When Mn3FeAl4 (space group P4/mmm) is calculated with HSE03 (remark: doubtful: it relaxed to a cell whose proportions differ from the given one's by over 8%), the cell volume per atom is 14.9 Å^3/atom.
When GeBi2Te4 (space group R-3m) (-1.5% [0001] uniaxial strain) is calculated with GFN1-xTB (tight binding), the cell volume per atom is 28.1 Å^3/atom. When unstrained GeBi2Te4 (R-3m) is measured, the volume is 29.61 Å³/atom (diffraction).
We ran DFT-PBEsol on NaAlAsH (space group P6_3mc) and found that its cell volume per atom is 18.4 Å^3/atom.
When GdHAt2 (space group P6_3/mmc) is calculated with rVV10, the cell volume per atom is 29.3 Å^3/atom.
We ran r2SCAN+D3(BJ) on Li2CdTiO4 (space group I-4) and found that its cell volume per atom is 12.0 Å^3/atom.
We ran DFT-PBEsol on Y4GaAs5 (space group Imm2) and found that its cell volume per atom is 30.5 Å^3/atom.
We ran SCAN+rVV10 on SrZrN2 (space group P4/nmm) and found that its cell volume per atom is 16.9 Å^3/atom.
When SrMg2P2 (space group P-3m1) is calculated with PET-OMAD-S (machine-learned potential), the cell volume per atom is 22.7 Å^3/atom.
When CaHfO3 (space group R-3c) is calculated with DFT-PBEsol, the cell volume per atom is 12.7 Å^3/atom.
We ran PET-MAD-S 1.6 (machine-learned potential) on Mg2Ir3Sb (space group P-3m1) and found that its cell volume per atom is 15.3 Å^3/atom.
We ran DFT (r2SCAN) on B1 MgO (+2% [001] uniaxial strain) and found that its cell volume per atom is 9.3 Å^3/atom. As measured, unstrained MgO (Fm-3m) has a volume of 9.35 Å³/atom (300 K, diffraction).
We ran hybrid DFT (HSE06) on Au2In2BiSb (space group P-4m2) (ε_biax = +1% in the (001) plane) and found that its cell volume per atom is 25.9 Å^3/atom.
When Sn7C (space group Amm2) is calculated with SG4, the cell volume per atom is 29.1 Å^3/atom.
When HgMnSeTe (space group P3m1) is calculated with PET-OMat-S (machine-learned potential) (remark: not the ground state), the cell volume per atom is 31.1 Å^3/atom.
When TaVSn2 (space group I4mm) (at 2 GPa) is calculated with PET-OMAD-S (machine-learned potential), the cell volume per atom is 20.1 Å^3/atom.
When TaNb3CN3 (space group P4mm) is calculated with PET-OMat-S (machine-learned potential), the cell volume per atom is 11.1 Å^3/atom.
We ran DFT (r2SCAN) on Hf4AsGeN2 (space group P-6m2) and found that its cell volume per atom is 15.2 Å^3/atom.
When ZrPt (space group Pmma) is calculated with PET-OMat-S (machine-learned potential), the cell volume per atom is 18.4 Å^3/atom. As measured, ZrPt (Pm-3m) has a volume of 18.13 Å³/atom (diffraction).
We ran PET-MAD-S 1.6 (machine-learned potential) on Cu3TaS2Te2 (space group Cmm2) and found that its cell volume per atom is 23.6 Å^3/atom.
We ran PET-OMat-S (machine-learned potential) on HfS (space group P6_3/mmc) and found that its cell volume per atom is 16.9 Å^3/atom.
We ran hybrid DFT (HSE06) on ordered In0.5Ga0.5P0.5As0.5 (space group P3m1) (ε_biax = +1.6% in the (10-10) plane) and found that its cell volume per atom is 24.9 Å^3/atom.
We ran DFT (r2SCAN) on CaF2 (space group Pnma) and found that its cell volume per atom is 12.3 Å^3/atom. In the lab, CaF2 (Fm-3m) shows a volume of 13.59 Å³/atom (298 K, diffraction).
We ran DFT (r2SCAN) on BaN2 (space group C2/c) and found that its cell volume per atom is 18.5 Å^3/atom. In experiments on it, the volume is 18.39 Å³/atom (295 K, diffraction).
We ran DFT-PBEsol on hafnon (HfSiO4) (at a pressure of 10 GPa) and found that its cell volume per atom is 10.3 Å^3/atom. As measured, HfSiO4 (I41/amd) at ambient pressure has a volume of 10.73 Å³/atom (diffraction).